We ran r2SCAN on cobalt phosphosulphide in Pbca and found that its average on-site force constant of Co is 292 N/m, its average on-site force constant of P is 254 N/m and its average on-site force constant of S is 228 N/m. We ran r2SCAN+U on LaCo3O6 in C2/m and found that its lattice vibrational free energy at 50 K is 78 meV per atom, its lattice vibrational free energy at 100 K is 77 meV per atom, its lattice vibrational free energy at 200 K is 71 meV per atom, its lattice vibrational free energy at 298 K is 59 meV per atom, its lattice vibrational free energy at 600 K is -12 meV per atom and its lattice vibrational free energy at 1000 K is -160 meV per atom. We ran r2SCAN on Ca4Mg4Fe3H22 in P-43m and found that its longitudinal piezoelectric e constant maximised over direction is 0.22 C/m2, its maximum longitudinal piezoelectric strain constant is 2.2 pC/N, its maximum shear piezoelectric response d_shear is 3.8 pC/N, its hydrostatic piezoelectric strain coefficient (magnitude) is 0.0 pC/N, its highest longitudinal piezoelectric coefficient g is 17.0 mV m/N and its maximum k_t² is 0.3 %. When SnTeSe4 in P2/m (T = 600 K) is calculated with r2SCAN+rVV10, the 50% thermal conductivity accumulation frequency is 35 cm⁻¹ and the 90% thermal conductivity accumulation frequency is 100 cm⁻¹. When pentaniobium trisilicide in I4/mcm (T = 300 K) is calculated with r2SCAN (remark: metallic, and in good metals electrons carry most of the heat; the lattice part leaves out scattering by electrons, so may be too high), the electronic thermal conductivity κe at 300 K estimated using the Wiedemann-Franz law is 29 W/m-K, the grain-interior phonon thermal conductivity parallel to a at 100 nm grain size is 7.1 W/m-K, the single-grain lattice thermal conductivity κl (b axis, 100 nm grain) is 7.1 W/m-K and the lattice contribution to the thermal conductivity along c within one grain of size 100 nm is 8.2 W/m-K. When ZrMoO4 in C2/m (T = 300 K) is calculated with r2SCAN+U, the 50% thermal conductivity accumulation frequency is 93 cm⁻¹ and the 90% thermal conductivity accumulation frequency is 242 cm⁻¹. When LiMnVF6 in P42nm is calculated with r2SCAN+U, the single-axis rms displacement u_rms (Li, 298 K) is 0.138 Å, the single-axis rms displacement u_rms (Mn, 298 K) is 0.095 Å, the single-axis rms displacement u_rms (V, 298 K) is 0.082 Å and the single-axis rms displacement u_rms (F, 298 K) is 0.115 Å. When electrons in BaCa2MgSi2O8 in P-3m1 is calculated with r2SCAN + spin-orbit coupling, the maximum PF/τ at 300 K is 3.9 ×10¹⁰ W/(m K² s), the maximum PF/τ at 600 K is 15 ×10¹⁰ W/(m K² s) and the maximum PF/τ at 900 K is 30 ×10¹⁰ W/(m K² s). We ran HSE06 + spin-orbit coupling on CuAu-ordered copper indium ditelluride and found that its intrinsic carrier concentration ni at T = 300 K is 1.6e+13 cm^-3, its intrinsic carrier concentration ni at T = 600 K is 3.3e+16 cm^-3 and its intrinsic carrier concentration ni at T = 900 K is 5.8e+17 cm^-3. We ran r2SCAN+rVV10 on C8H4CuN4NiS4 in P42/mmc (at 300 K) and found that its 50% thermal conductivity accumulation frequency is 61 cm⁻¹ and its 90% thermal conductivity accumulation frequency is 208 cm⁻¹. We ran r2SCAN on Cu2CdSiS4 in Pmn21 and found that its largest component of the Pockels tensor is 1.44 pm/V, its maximum n³r is 26.5 pm/V and its largest electro-optic n³r normalised to the permittivity along the field is 2.81 pm/V. We ran r2SCAN + spin-orbit coupling on electrons in the conduction band of tantalum(III) nitride in P-62m (remark: The undoped crystal's own electrons and holes change the coefficient by 10 μV/K or more up to 10²⁰ per cm³ at 300 K, up to 10²¹ at 600 K and up to 10²¹ at 900 K, and the second set's often at heavier doping and lower temperature too. Those values hang on the overlap, and on giving electrons and holes the same relaxation time. r2SCAN can close a real gap. HSE06 gives these bands no gap) and found that its Seebeck coefficient (1e+18 cm⁻³ doping, 600 K) is -2 μV/K, its Seebeck coefficient (1e+19 cm⁻³ doping, 600 K) is -2 μV/K, its Seebeck coefficient (1e+20 cm⁻³ doping, 600 K) is -2 μV/K and its Seebeck coefficient (1e+21 cm⁻³ doping, 600 K) is -4 μV/K. We ran r2SCAN on Er2SiO4Se in Pbcm and found that its maximum phonon wavenumber is 1015 cm⁻¹, its ωLO,max at Γ is 1007 cm⁻¹, its mean vibrational frequency is 370 cm⁻¹, its θD (from mean phonon frequency) is 709 K, its widest phononic band gap is 236 cm⁻¹ and its zero-point energy correction is 68.8 meV per atom. When electrons in the conduction band of dibarium trisilicate in P21/c is calculated with HSE06 + spin-orbit coupling, the Seebeck coefficient (1e+18 cm⁻³ doping, 600 K) is -486 μV/K, the Seebeck coefficient (1e+19 cm⁻³ doping, 600 K) is -291 μV/K and the Seebeck coefficient (1e+20 cm⁻³ doping, 600 K) is -118 μV/K. We ran r2SCAN+rVV10 on SrSn4Se8 in R-3m (T = 300 K) (remark: metallic, and in good metals electrons carry most of the heat; the lattice part leaves out scattering by electrons, so may be too high) and found that its lattice thermal conductivity along the a axis is 1.4 W/m-K, its lattice contribution to the b-axis thermal conductivity is 1.4 W/m-K and its lattice thermal conductivity along the c axis is 0.69 W/m-K. We ran r2SCAN+rVV10 on K6MnS4 in P63mc and found that its lattice vibrational free energy at 50 K is 26 meV per atom, its lattice vibrational free energy at 100 K is 22 meV per atom, its lattice vibrational free energy at 200 K is 0.0 meV per atom, its lattice vibrational free energy at 298 K is -33 meV per atom, its lattice vibrational free energy at 600 K is -177 meV per atom and its lattice vibrational free energy at 1000 K is -429 meV per atom. When GaCrSnO6 in P42nm is calculated with r2SCAN+U (remark: may be too low, without LO-TO splitting), the maximum phonon wavenumber is 782 cm⁻¹. We ran r2SCAN on PdAuF5 in P-1 (at 300 K) and found that its median heat-carrier speed in the least thermally conductive direction is 1.2 km/s and its median phonon lifetime (heat-carrying modes, minimum-κ direction) is 4.1 ps. When electrons in the conduction band of Sr2SnTe2S2 in P21/m is calculated with r2SCAN + spin-orbit coupling (remark: The undoped crystal's own electrons and holes change the coefficient by 10 μV/K or more up to 10¹⁸ per cm³ at 600 K and up to 10¹⁹ at 900 K, and the second set's often at heavier doping and lower temperature too. Those values hang on the gap, and on giving electrons and holes the same relaxation time. r2SCAN usually makes a gap too narrow. HSE06 gives these bands a gap of 0.87 eV), the Seebeck coefficient (1e+18 cm⁻³ doping, 600 K) is -490 μV/K, the Seebeck coefficient (1e+19 cm⁻³ doping, 600 K) is -324 μV/K, the Seebeck coefficient (1e+20 cm⁻³ doping, 600 K) is -147 μV/K and the Seebeck coefficient (1e+21 cm⁻³ doping, 600 K) is -54 μV/K. We ran r2SCAN+U on inverse spinel nickel gallium oxide in Imma (T = 300 K) and found that its median phonon mean free path for heat conduction is 250 nm, its κ-weighted median phonon speed is 4.1 km/s and its thermal-conductivity-weighted median phonon lifetime is 49 ps. We ran r2SCAN on AlB2-type niobium diboride in P6/mmm and found that its plasma frequency ωp is 8.7 eV, its rms Fermi velocity √⟨v_F²⟩ is 0.89 ×10⁶ m/s, its spin-summed Fermi-level DOS is 0.33 per eV per atom, its total e–ph coupling constant is 0.81, its electron–phonon transport coupling constant λtr is 0.79 and its phonon energy at 50% of the integrated transport EPC strength λtr is 25 meV. Experimentally, it has an electron–phonon coupling constant of 0.36 (polycrystal, by McMillan's formula, McMillan formula from calorimetric Tc and Debye temperature). We ran r2SCAN on InBS2 in R-3m and found that its wavenumber of the most intense infrared band is 741 cm⁻¹, its intensity of the strongest IR band is 389 km/mol, its total intensity of the IR-active modes is 1697 km/mol and its highest infrared-active longitudinal optical mode frequency is 752 cm⁻¹. When electrons in the conduction band of YAs3O9 in Cc is calculated with r2SCAN + spin-orbit coupling, the maximum PF/τ at 300 K is 3.2 ×10¹⁰ W/(m K² s), the maximum PF/τ at 600 K is 8.5 ×10¹⁰ W/(m K² s) and the maximum PF/τ at 900 K is 14 ×10¹⁰ W/(m K² s). We ran r2SCAN + spin-orbit coupling on electrons in ZnBeGe2N4 in I-4 and found that its Seebeck coefficient (1e+18 cm⁻³ doping, 300 K) is -322 μV/K, its Seebeck coefficient (1e+19 cm⁻³ doping, 300 K) is -143 μV/K and its Seebeck coefficient (1e+20 cm⁻³ doping, 300 K) is -39 μV/K. When barium superoxide in P21/c is calculated with r2SCAN and HSE06, the static relative permittivity is 7.7. When TmCoO3 in Pnma (at 300 K) is calculated with r2SCAN+U, the 50% thermal conductivity accumulation frequency is 70 cm⁻¹ and the 90% thermal conductivity accumulation frequency is 259 cm⁻¹. When electrons in the conduction band of SrAgAs in P63/mmc is calculated with HSE06 + spin-orbit coupling, the Seebeck coefficient (1e+18 cm⁻³ doping, 600 K) is -236 μV/K, the Seebeck coefficient (1e+19 cm⁻³ doping, 600 K) is -105 μV/K and the Seebeck coefficient (1e+20 cm⁻³ doping, 600 K) is -113 μV/K. When K2Pb2O3 in I213 is calculated with r2SCAN (remark: without LO-TO splitting), the ω_max(Γ) is 571 cm⁻¹. When ZnCrP2O7 in P-1 is calculated with r2SCAN+U, the maximum phonon wavenumber is 1245 cm⁻¹, the ωLO,max at Γ is 1245 cm⁻¹, the mean vibrational frequency is 485 cm⁻¹, the θD (from mean phonon frequency) is 930 K, the widest phononic band gap is 189 cm⁻¹ and the zero-point energy correction is 90.2 meV per atom. When La2B8O15 in P2/c is calculated with r2SCAN, the static relative permittivity is 11.9. We ran r2SCAN on zinc aluminum selenide in I-4 (T = 600 K) and found that its grain-interior phonon thermal conductivity parallel to a at 100 nm grain size is 2.5 W/m-K, its single-grain lattice thermal conductivity κl (b axis, 100 nm grain) is 2.5 W/m-K and its lattice contribution to the thermal conductivity along c within one grain of size 100 nm is 3.0 W/m-K. When Ca3PCl3 perovskite is calculated with r2SCAN+rVV10, the single-axis rms displacement u_rms (Ca, 0 K) is 0.052 Å, the single-axis rms displacement u_rms (P, 0 K) is 0.050 Å and the single-axis rms displacement u_rms (Cl, 0 K) is 0.066 Å.